Computed values

| compound | symmetry | system | theory | remark | result | lab value |
|---|---|---|---|---|---|---|
| VAg$_{3}$NaTe$_{4}$ | #215 | - | r2SCAN meta-GGA | - | near-Fermi-level density of states (DOS, window half-width ≈ 0.2 eV) 0.343 states/eV per atom; DOS spin polarization near E$_{F}$ 93.25 %; maximum site-projected spin moment 1.537 μB | - |
| Fe$_{3}$NiO$_{6}$ | #65 | -1.5% axial strain in the [001] direction | DFT (PBEsol) | - | near-Fermi-level density of states (DOS, window half-width ≈ 0.2 eV) 0.758 states/eV per atom; DOS spin polarization near E$_{F}$ -10.13 %; maximum site-projected spin moment 2.029 μB | - |
| ZnTiSc$_{2}$N | #123 | -4.5% axial strain in the [001] direction | N12-SX | - | near-Fermi-level density of states (DOS, window half-width ≈ 0.2 eV) 0.345 states/eV per atom | - |
| PuRh3 | Pm-3m | +3.6% biaxial strain in the (111) plane | DFT (PBEsol) | - | near-Fermi-level density of states (DOS, window half-width ≈ 0.2 eV) 4.172 states/eV per atom; average electron speed at the Fermi level 0.945 10⁵ m/s; strain energy 33.14 meV atom⁻¹; average in-plane stress (tensile positive) 9.080 GPa | - |
| NiAu$_{6}$Fe$_{2}$ | #12 | - | r²SCAN+SOC | - | near-Fermi-level density of states (DOS, window half-width ≈ 0.2 eV) 0.467 states/eV per atom; maximum site-projected spin moment 3.320 μB; maximum absolute m$_{orb}$ over all atomic sites 0.053 μB | - |
| In$_{2}$Al$_{6}$N | #225 | - | DFT (PBEsol) | doubtful | near-Fermi-level density of states (DOS, window half-width ≈ 0.2 eV) 0.289 states/eV per atom | - |
| FeRu$_{2}$Ti$_{3}$ | #123 | - | MS2 | - | near-Fermi-level density of states (DOS, window half-width ≈ 0.2 eV) 0.228 states/eV per atom | - |
| MnPb$_{2}$Te$_{4}$ | #166 | - | vdW-DF-cx | - | near-Fermi-level density of states (DOS, window half-width ≈ 0.2 eV) 0.488 states/eV per atom; DOS spin polarization near E$_{F}$ 55.50 %; maximum site-projected spin moment 3.990 μB | - |
| V2Ni | I4/mcm | - | r2SCAN meta-GGA | - | near-Fermi-level density of states (DOS, window half-width ≈ 0.2 eV) 1.043 states/eV per atom | - |
| ZnZrMg | #129 | - | PBEsol+SOC | - | near-Fermi-level density of states (DOS, window half-width ≈ 0.2 eV) 0.575 states/eV per atom | - |
| Heusler Co$_{2}$MnGe | - | (001) in-plane biaxial strain of -1.6% | HSE06 hybrid DFT | - | near-Fermi-level density of states (DOS, window half-width ≈ 0.2 eV) 0.337 states/eV per atom; DOS spin polarization near E$_{F}$ 0.25 %; maximum site-projected spin moment 3.568 μB | unstrained Co2MnGe (Fm-3m): ordered moment = 3.25 μB (for Mn, XMCD) |
| SbB$_{4}$P$_{5}$ | #160 | - | GFN1-xTB (tight binding) | - | near-Fermi-level density of states (DOS, window half-width ≈ 0.2 eV) 0.155 states/eV per atom | - |
| Pd$_{5}$PtAs | #123 | - | r2SCAN meta-GGA | - | near-Fermi-level density of states (DOS, window half-width ≈ 0.2 eV) 0.605 states/eV per atom | - |
| HfTa$_{2}$S$_{2}$Se$_{4}$ | #156 | - | OFR2 | - | near-Fermi-level density of states (DOS, window half-width ≈ 0.2 eV) 0.600 states/eV per atom | - |
| ZnSiS | #156 | - | r²SCAN+rVV10 | - | near-Fermi-level density of states (DOS, window half-width ≈ 0.2 eV) 0.285 states/eV per atom; average electron speed at the Fermi level 9.028 10⁵ m/s | - |
| D022 Al$_{3}$Nb | - | shear strain of +1.5% between the [100] and [001] directions | HISS | - | near-Fermi-level density of states (DOS, window half-width ≈ 0.2 eV) 0.113 states/eV per atom; strain energy 1.355 meV atom⁻¹; shear stress τ 1.856 GPa | - |